Formula & Symmetry & Case & Theory & Remark & Result & experiment \\
\hline
AlSc2YN4 & R-3m, no. 166 & - & MACE-MPA-0 (machine-learned potential) & - & G_VRH 120.1 GPa; polycrystalline Young's modulus (Hill) 297.1 GPa; stiffness matrix element C11 351.3 GPa; stiffness matrix element C12 121.8 GPa; stiffness matrix element C13 86.26 GPa; stiffness matrix element C33 400.0 GPa & - \\
Zr2VCN2 & P3m1, no. 156 & - & PET-OMat-S (machine-learned potential) & without LO-TO splitting & highest phonon wavenumber at q = 0 (without LO–TO splitting) 596 cm⁻¹ & - \\
MoVO5 & P4/n, no. 85 & - & PBE+U & - & maximum site-projected spin moment 1.040 Bohr magnetons & ordered moment 0.41 μB (for V, 2 K, neutron powder diffraction) \\
beta-PbO2 & - & - & PW91 & without LO-TO splitting & highest phonon wavenumber at q = 0 (without LO–TO splitting) 570 cm⁻¹ & highest zone-centre phonon 653 cm⁻¹ (Raman) \\
Ga4In4S3Se5 & P3m1, no. 156 & +4.5% shear deformation between [1-100] and [0001] & r²SCAN+D3(BJ) & doubtful & hole effective mass (harmonic mean over directions) 0.324 m_0 & - \\
cubic NbCaO3 & - & - & SevenNet-0 (machine-learned potential) & - & mean atomic volume 13.3 Å3/atom & - \\
ZnHgTe2 & P3m1, no. 156 & ordering with P3m1 symmetry, 17% of pairs unlike & PBE & - & density 6.527 g/cc; nearest-neighbor distance averaged over all atoms 2.752 Å; lattice parameter a 4.535 Å; c 22.33 Å & - \\
La2MgO4 & I4/mmm, no. 139 & - & PBE & - & mean atomic volume 13.8 Å3/atom & - \\
CdPtHf4 & C2/m, no. 12 & - & TPSS & - & DOS within ~0.2 eV of EF 0.605 states/eV per atom & - \\
wurtzite GaSb & - & +3.38% shear deformation between [1-100] and [11-20] & PBEsol+D3 & - & elastic strain energy 3.243 meV/atom; τ 1.050 GPa & - \\
15R-ZnS & - & uniaxial strain ∥ [1-100]: +1%, transverse dimensions constant & PBE & - & elastic strain energy 0.557 meV/atom; uniaxial stress (tension positive) 1.143 GPa & - \\
LaAgO2 & R-3m, no. 166 & lattice fixed to that of KLaO2 & PBE & - & me* 0.37 m_0 & - \\